Compound, Symmetry, Case, Method, Remark, Result, observed
Pt5PdS12, C2/m, +1.6% uniaxial strain along [100], HSE06+D3(BJ), -, calculated smallest direct gap 1.284 eV, -
Ta2SnTe6, C2/m, -, DFT-HSE06, -, calculated band gap 0.0 eV, -
scandium orthoaluminate (ScAlO3), P2_1/m, -, GAM, -, hole mass (harmonic mean over directions) 2.203 m_e; shear modulus (Hill average) 74.03 GPa; Young's modulus (Hill average) 189.1 GPa; Poisson's ratio (Hill average) 0.277; longitudinal speed of sound in a polycrystal 8.581 km/s, "ScAlO3 (Pnma): longitudinal speed of sound = 9.25 km/s (polycrystal, bulk density 4.15 g/cm3); ScAlO3 (perovskite, Pnma): shear modulus = 140 GPa (isotropic aggregate value)"
Ga3AlN3Sb, Pm, -, PET-MAD-S 1.6 (machine-learned potential), -, volume 16 Å³/atom, -
Cu2InAlO4, P2/m, -, DFT-r2SCAN, -, formation energy -1.8 eV/atom, -
Ba3CaSn2O9, P-3m1, -1% biaxial strain in the (10-10) plane, DFT-r2SCAN, -, "density of states within about 0.4 eV of the Fermi level 0.823 states/eV per atom; energy relative to the unstrained cell 2.054 meV/atom; mean in-plane stress, positive in tension -1.930 GPa", -
Lu2InGa, P4/mmm, -, DFT (LDA), doubtful: it includes the strain energy of another functional's geometry, formation energy -0.5 eV/atom, -
cubic BaFeO3, -, "+2.4% uniaxial strain along [001], other dimensions held", DFT-HSE06, -, density of states within about 0.2 eV of the Fermi level 0.077 states/eV per atom; spin polarisation near the Fermi level 99.91 %; largest spin moment on one atom 3.778 μB, -
Na3ClBr2, P-3m1, -, DFT (LDA), -, elastic Debye temperature 256.1 K, -
Al4P3Bi, I-42m, -, DFT-PBEsol, -, lowest optical phonon at the zone centre (negative if imaginary) 84.77 cm⁻¹, -
PtAuF6, R-3, at 4 GPa, DFT-r2SCAN, "doubtful: a missing or small moment may come from starting with too little spin, or none", density of states within about 0.2 eV of the Fermi level 1.201 states/eV per atom, -
HgCd3S3Te, P3m1, -, MACE-MPA-0 (machine-learned potential), -, elastic constant C44 11.97 GPa; Poisson's ratio (Hill average) 0.356; longitudinal speed of sound in a polycrystal 3.311 km/s; transverse speed of sound in a polycrystal 1.567 km/s; elastic Debye temperature 170.8 K, -
MoReS4, -, "sheet, +4.5% biaxial strain in its plane", DFT (LDA), -, calculated band gap 0.0 eV, -
Ag2PbMo2O8, R-3m, -, AM05, doubtful, mean electron effective mass 1.38 m_e, -
La2AgAuO4, P-1, +1% uniaxial strain along [010], PBEsol+D3(BJ), doubtful, hole mass (harmonic mean over directions) 0.853 m_e, -
C4H10N2O4, Pccn, -2% biaxial strain in the (010) plane, HSE06+D3(BJ), -, mean electron effective mass 3.04 m_e, -
Au6CuAl2, C2/m, -, DFT-HSE06, doubtful: it includes the strain energy of another functional's geometry, formation energy -0.2 eV/atom, -
SrCoSn2Ge, I4mm, -, DFT-PBEsol, -, density of states within about 0.2 eV of the Fermi level 0.483 states/eV per atom; shear modulus (Hill average) 33.91 GPa; Young's modulus (Hill average) 88.07 GPa; elastic constant C11 115.5 GPa; elastic constant C12 45.92 GPa; elastic constant C13 53.52 GPa, -
HfCoGa2, Cmcm, +2% biaxial strain in the (100) plane, PET-OMat-S (machine-learned potential), -, volume 16 Å³/atom, unstrained HfCoGa2 (I4mm): volume = 15.17 Å³/atom (diffraction)
Nb8Ru, I4/mmm, -1% uniaxial strain along [100], DFT-PBEsol, -, volume 17 Å³/atom, -
NbCo3, Fm-3m, on the lattice of NbCu3, SCAN, -, net magnetic moment 1.2 μB/atom, "unstrained NbCo3 (C15, Fd-3m): saturation moment per atom = 0.128 μB"
potassium manganate(V) (K3MnO4), I-42m, -, DFT-HSE06, -, lattice constant a 6.528 Å; lattice constant c 7.015 Å; density 2.624 g/cm³; mean distance to the nearest neighbour 2.069 Å, "a = 5.9, c = 8.01 Å (β, powder, X-ray diffraction); K3MnO4 (phase not stated): density = 2.78 g/cm³"
RuCu2, Cmcm, -, RPA@r2SCAN, -, formation energy 0.3 eV/atom, -
Mn2Cl2BrI, R3m, +1% uniaxial strain along [0001], PBEsol+DMFT, -, largest lasting moment of a d shell in the paramagnet 4.880 μB; largest instantaneous moment of a d shell 4.892 μB, -